DFT results

| compound | space group | case | method | volume per atom [Å³ per atom] | expt. |
|---|---|---|---|---|---|
| P1 Rh5 Sc1 | P4/mmm | - | r2SCAN | 14.5 | - |
| Be1 C1 Ca1 | P4/nmm | - | r2SCAN+rVV10 | 14.3 | - |
| WFeP2 | P63/mmc | - | r2SCAN | 13.4 | - |
| P3 Si2 Zn1 | Imm2 | - | r2SCAN | 18.7 | - |
| ScAlCO | P63mc | - | r2SCAN | 11.6 | ScAlCO (R-3m): volume 11.55 Å³/atom (293 K, diffraction) |
| Hg2 Mo3 Te3 | Cmcm | - | r2SCAN+rVV10 | 25.9 | - |
| Ba3 Ge4 | C2/m | - | r2SCAN | 30.8 | Ba3 Ge4 (Cmmm): volume 31.12 Å³/atom (diffraction) |
| Cs1 Na1 O1 | P4/nmm | - | r2SCAN | 21.4 | - |
| Be4 Cu1 V1 | P3m1 | - | LDA | 9.0 | - |
| Au2 Nb1 | P6/mmm | - | r2SCAN | 17.2 | - |
| Rb3 Se8 Zr4 | R3m | - | r2SCAN+rVV10 | 27.9 | - |
| Ga1 Hf1 Mo8 | P4/m | non-spin-polarized | r2SCAN | 16.0 | - |
| ordered SnBr<sub>0.5</sub>Cl<sub>1.5</sub> | P2<sub>1</sub>/m | - | r2SCAN+rVV10 | 26.9 | - |
| Ra2LaTaO6 | R-3m | - | r2SCAN | 18.1 | - |
| Cl2 Rb3 | R-3m | - | rev-vdW-DF2 | 44.8 | - |
| Be5 Re1 | F-43m | - | r2SCAN | 9.0 | - |
| tungsten dioxydiiodide | Imm2 | - | HSE06+D3 | 24.2 | - |
| Li5Cu2Si2 | P-3m1 | - | r2SCAN | 13.4 | - |
| Al2 Mg1 | I4<sub>1</sub>/amd | - | r2SCAN | 17.8 | - |
| ordered La<sub>3</sub>In<sub>0.5</sub>Al<sub>0.5</sub> | P4/mmm | - | r2SCAN+rVV10 | 31.2 | - |
| As1 Ba1 Rb1 | P-62m | - | r2SCAN+rVV10 | 37.6 | - |
| Li2 Mg6 Si3 | Immm | - | r2SCAN | 18.5 | - |
| N3 Na1 Zn4 | R-3m | - | r2SCANh | 12.0 | - |
| Pt1 Rb2 Te2 | Immm | - | r2SCAN+rVV10 | 34.3 | - |
| Rb2SiF6 | Fm-3m | - | r2SCAN | 16.5 | - |
| Ca1 Cd2 | Imma | - | r2SCAN | 26.0 | - |
| BaCaSi4 | P-3m1 | - | r2SCAN | 23.4 | - |
| Ni1 P1 Th2 | Amm2 | - | r2SCAN | 22.1 | - |
| Ba3 Ge2 Rh2 | I4/mmm | - | r2SCAN | 34.4 | - |
| B2 Rh3 Sc1 | P-62m | - | r2SCAN | 12.5 | - |
| Cu1 N3 Th2 | Immm | - | r2SCAN | 16.8 | - |
| zirconium monogermanide | Cmcm | - | r2SCAN | 18.8 | - |